DFT results

O4TiZr (space group P2_12_12, No. 18) by optB88-vdW => volume 11.6 A^3/atom
AlInN2 (space group R3m, No. 160) by DFT-PBEsol => computed E_gap 0.81 eV [experiment: Al0.5In0.5N (alloy, wurtzite, P63mc): optical gap 2.56 eV (film, sputtered on sapphire, degenerate n-type 10^20-10^21 cm-3, Burstein-Moss shifted)]
Co2GaAl, (110) film, about 8 Å thick, with Sn for the outermost Al by DFT-PBEsol => average nearest-neighbor distance 2.431 Å, thickness d from the bottommost to the topmost atom 6.904 Å, first-neighbor distance from a substitutional site to the film's host atoms 2.527 Å
Pb4CdTe5 (space group I4/m), (110) surface, 7.1 Å film by DFT-r2SCAN => surface energy γ 0.26 J m⁻²
TaWS4, neutral W vacancy in a sheet, 36-atom cell by DFT (LDA) => workfunction 6.06 eV
BN (space group Fmm2, No. 42), two-dimensional crystal, 4 monolayers by non-SCC DFTB+LJ (tight binding) => computed lowest direct bandgap 3.779 eV [experiment: BN (hexagonal (h-BN), P63/mmc): smallest direct gap 6.45 eV (film, doped, 300 K, photocurrent excitation spectroscopy)]
(100)-oriented CdCu2La2 surface (space group Cmmm, No. 65), 8.7 Å slab by DFT-PBE => average nearest-neighbor distance 2.791 Å, slab thickness between the outermost nuclei 6.319 Å, shortest nearest-neighbor distance 2.527 Å
RuIrO4 (space group P-421m) by SCAN => density of electronic states g(E) within roughly 0.4 eV on either side of the Fermi level 0.453 states/eV per atom
(11-20)-oriented Al2GaInP4 surface (space group R3m, No. 160), 3.9 Å slab by PET-OMAD-S (machine-learned potential) => surface energy γ 0.73 J m⁻²
L1₁-ordered CuPt, neutral Cu-on-Pt antisite defect (Cu_{Pt}), supercell of 32 atoms, under copper-rich conditions by DFT-PBEsol => E_f -0.03 eV
Ag2Al5 (space group R-3m) by DFT-PBEsol => density of electronic states g(E) within roughly 0.4 eV on either side of the Fermi level 0.329 states/eV per atom
MoO6W (space group Pm, No. 6), neutral O monovacancy (V_{O}) (site 6 of 6), supercell size: 32 atoms, reference: pure elements by DFT-PBE (remark: doubtful: it includes the strain energy of another functional's geometry) => E_f 3.26 eV
(11-20)-oriented AsSb surface (space group R3m, No. 160), 10.1 Å slab by DFT (LDA) => EA 4.64 eV
Mn3As2 (space group C2/m), (010) surface, 3.5 Å film by DFT-PBEsol => workfunction 4.44 eV
(110)-oriented Ge4NbTi surface (space group F222, No. 22), 6.5 Å slab by DFT-r2SCAN => average nearest-neighbor distance 2.539 Å, slab thickness between the outermost nuclei 6.220 Å, shortest nearest-neighbor distance 2.488 Å
rutile O2V by DFT-r2SCAN => density of electronic states g(E) within roughly 0.4 eV on either side of the Fermi level 0.470 states/eV per atom, spin polarization around the Fermi energy 99.61 %, maximum spin magnetic moment on a single atom 1.126 μB
(110)-oriented CNb2Si surface (space group P4/mmm, No. 123), 7.3 Å slab by DFT-PBE => density of electronic states g(E) within roughly 0.2 eV on either side of the Fermi level 0.624 states/eV per atom
KSbSe2 (space group P2/c), (001) surface, 18.8 Å film by HSE06@PBE (remark: doubtful: the step to a band edge, which was taken from another method's bands, may not hold here) => VBM depth below vacuum 5.28 eV
SrCuSb (space group P63/mmc), (11-20) surface, 6.7 Å film by DFT-PBEsol => VBM depth below vacuum 3.85 eV
AlInSb2 (space group R3m, No. 160), neutral Al-on-In antisite defect (Al_{In}), supercell size: 28 atoms by PBE0@PBE => computed largest spacing between adjacent energy levels near the Fermi level 1.967 eV, computed gap between the highest occupied and lowest unoccupied levels 1.967 eV
zinc-blende GaP (space group F-43m, No. 216) by DFT-PBEsol => computed E_gap 1.54 eV [experiment: band gap 2.26 eV (approximate)]
MoSeTe (space group P-3m1, No. 164), two-dimensional crystal, 2 monolayers by DFT (LDA) => EA 4.65 eV
Cu3Pt (space group Pm-3m, No. 221) by DFT-PBEsol => density of electronic states g(E) within roughly 0.4 eV on either side of the Fermi level 0.400 states/eV per atom
AsBrV (space group P3m1, No. 156), two-dimensional crystal, 1L by PBE+D3(BJ) => energy of cleavage 0.64 J m⁻²